Computed values

K2NiF4-type Ca2SiO4 by r2SCAN0, of the electrons alone, at long wavelengths → optical anisotropy Δn 0.000, refr. index 1.797 [lab value: Ca2SiO4 (larnite): refractive index = 1.715 (at 589 nm, single tabulated value); Ca2SiO4 (larnite, P21/c): size of the birefringence = 0.023 (at 589 nm)]
AgIn2AsTe2 in I-4m2, temperature: 300 by HSE06 → HSE06 κph(300 K) along the crystallographic c axis from the Peierls–Boltzmann equation 1.69 W/(m K)
SrNb8O14 in Pbam, temperature: 300 by HSE06 → HSE06 κph(300 K) along the crystallographic c axis from the Peierls–Boltzmann equation 5.14 W/(m K)
Ba1 Bi2 O1 Sr3 in I4mm, #107 by HSE06 → theoretical bandgap 1.26 eV
Fe8O9 in P-1 by Boltzmann equation in r2SCAN+U (remark: without scattering by spins) → κL,max/κL,min at 300 K from the r²SCAN+U phonon BTE 1.17, smallest eigenvalue of the κ_lat tensor (r2SCAN+U, T = 300 K) 3.77 W/(m K), κl,avg (300 K, phonon BTE, r2SCAN+U) 4.10 W/(m K)
AgHg2InTe4 in I-42m, temperature: 300, mass of: Hg, mass: 112.4 by Boltzmann equation in r2SCAN, with Hg's mass set to 112.4 → mean relative phonon linewidth at 300 K (BTE, r2SCAN, one element's mass changed) 6.90 %, share of κ_lat due to interband phonon tunnelling at 300 K (r2SCAN, Boltzmann equation, mass substitution on one element) 10.00 %, four-phonon contribution to the total scattering rate of heat-carrying phonons at 300 K with one element's mass modified (BTE, r2SCAN) 37.0 %, κ-weighted median phonon MFP at 300 K with mass substitution on one element (Boltzmann transport, r2SCAN meta-GGA) 54.5 nm
NiAs-type TiSb by r2SCAN+rVV10 → shear modulus 48 GPa, Young modulus 123 GPa
As4 Ba3 O12 in Im-3m, #229 by r2SCAN → shear modulus 102 GPa, Young modulus 250 GPa
Ir1 Sb1 Sm1 in Pnma, #62, (201) face by r2SCAN+rVV10 → WF 3.46 eV
Be1 P4 Si2 Zn1 in I-4, #82 by r2SCAN → volumetric mass density 2.97 g cm⁻³, energy above the lowest-energy combination of other phases 10 meV atom⁻¹, E_coh per atom 3.94 eV atom⁻¹
Pt1 Sr1 Zn1 in Pnma, #62 by LDA → shear modulus 33 GPa, Young modulus 88 GPa
Cr6O11 in P-1, (01-1) surface by r2SCAN → WF 5.56 eV
F1 La4 N3 in Cmmm, #65 by anisotropic Eliashberg theory in r2SCAN → anisotropic Migdal–Eliashberg critical temperature Tc (r²SCAN, SOC-corrected where applicable) 1.8 K
Ag1 In1 Mg2 Te4 in I-42m, #121 by r2SCAN → volumetric mass density 4.78 g cm⁻³, energy above the lowest-energy combination of other phases 8 meV atom⁻¹, E_coh per atom 2.93 eV atom⁻¹
Ga1 La5 Te4 in I4/m, #87 by r2SCAN+rVV10 → shear modulus 30 GPa, Young modulus 77 GPa
C2 Si1 Ti4 in Cmcm, #63 by r2SCAN, from the optical spectrum → Drude plasma energy ħω_p 3.29 eV
Zr2CuGe2 in C2/m by r2SCAN → smallest principal value of the phonon-limited resistivity tensor at 300 K 29.23 μΩ·cm
In2 S4 Sr1 in Fddd, #70, (131) face by r2SCAN → specific surface energy 0.49 J/m^2
Mo2 O9 Zn3 in P2_1/m, #11 by AMSET without the carriers' screening of phonons (r2SCAN's bands fitted to HSE06's, with spin-orbit coupling) → relative contribution of polar optical phonons to electron scattering in the pure crystal at 900 K 98 %, AMSET n-type PF_best/PF_worst at 900 K and the optimal doping for the best axis 3.6, peak n-type thermoelectric power factor S²σ at 900 K along the most favorable axis, from AMSET 0.6 μW/(cm K²), electron conductivity σn at 900 K (10¹⁹ electrons/cm³, AMSET) 0.00 S/cm, electron drift mobility μ computed using AMSET at a carrier density of 10¹⁹ cm⁻³ and 900 K 0.0 cm²/Vs
Mo1 Sc1 Si1 in P-62m, #189 by r2SCAN (remark: the magnetic order is undecided) → net magnetization 0.24 Bohr magnetons per atom
Ca2 O7 V2 in P-1, #2 by r2SCAN+rVV10 → enthalpy of formation -3.05 eV atom⁻¹ [lab value: formation enthalpy = -3083 kJ/mol, or -2.905 eV/atom (298 K, Kubaschewski's thermochemical tables)]
Ge1 Ti2 in P-62m, #189 by r2SCAN+rVV10 → width of the photon-energy range with indefinite permittivity 0.00 eV, CIE 1976 a,b chroma 10, L* 73, a* value 10, CIE b* 2, lowest principal plasma energy 1.66 eV
Co1 Fe4 O8 Zn1 in F-43m, #216 by r2SCAN+U → bulk modulus B 184 GPa
Zr2SnC MAX phase in P63/mmc by anisotropic Eliashberg theory in r2SCAN → anisotropic Eliashberg Tc (r2SCAN) 0.2 K
Ir2 Mg1 in P6_3/mmc, #194 by r2SCAN → net magnetization 0.00 Bohr magnetons per atom
Ge1 Sb3 Se6 in R3, #146 by r2SCAN+rVV10 → enthalpy of formation -0.17 eV atom⁻¹
YPt2Ge in Pnma by r2SCAN → enthalpy of formation -1.10 eV atom⁻¹
Ta2 Te9 in P-1, #2 by Boltzmann equation in r2SCAN+rVV10 → off-diagonal fraction κOD/κL at 300 K (BTE, r2SCAN) 7.76 %, ratio of largest to smallest principal lattice thermal conductivity at 300 K from the phonon Boltzmann equation at the r²SCAN level 5.37, lowest principal lattice thermal conductivity at 300 K from the phonon Boltzmann equation with r2SCAN force constants 0.35 W/(m K), average frequency-normalised phonon linewidth at 300 K (Boltzmann transport, r2SCAN) 2.02 %, κl,avg (300 K, phonon BTE, r2SCAN) 0.92 W/(m K)
GdMgGaO4 in Pnma by r2SCAN → volume per atom 10.8 Å³ per atom
GaAlN2 in P3m1 by derived from AMSET without the carriers' screening of phonons (r2SCAN's bands fitted to HSE06's, with spin-orbit coupling), and from the phonons' Boltzmann equation (r2SCAN) → peak p-type ZT at 600 K with the lattice thermal conductivity scaled from 300 K 0.0070
I1 Nd1 Pt1 in P-3m1, #164, temperature: 300 by r2SCAN+rVV10 → lattice thermal conductivity along the most conductive direction at 300 K (dispersion-corrected r2SCAN) 1.7 W/(m K), lattice contribution to the thermal conductivity at 300 K (directional average, single isotope per element, r2SCAN + BTE) 1.30 W/(m K), four-phonon (4ph) share of scattering among the phonons responsible for heat transport at 300 K from the Peierls–Boltzmann equation in r2SCAN 9.0 %, Λ at κ_cum/κL = 0.5 (r2SCAN phonon BTE, 300 K) 12.0 nm, a-axis lattice thermal conductivity at 300 K (r2SCAN, phonon BTE) 1.70 W/(m K), lattice contribution to the thermal conductivity along b at 300 K (Boltzmann transport, r2SCAN meta-GGA) 1.70 W/(m K)
Zr5N6 in C2/m by phonons alone in PBEsol, at 300 K → electron mean free path λ (300 K) 4.8 nm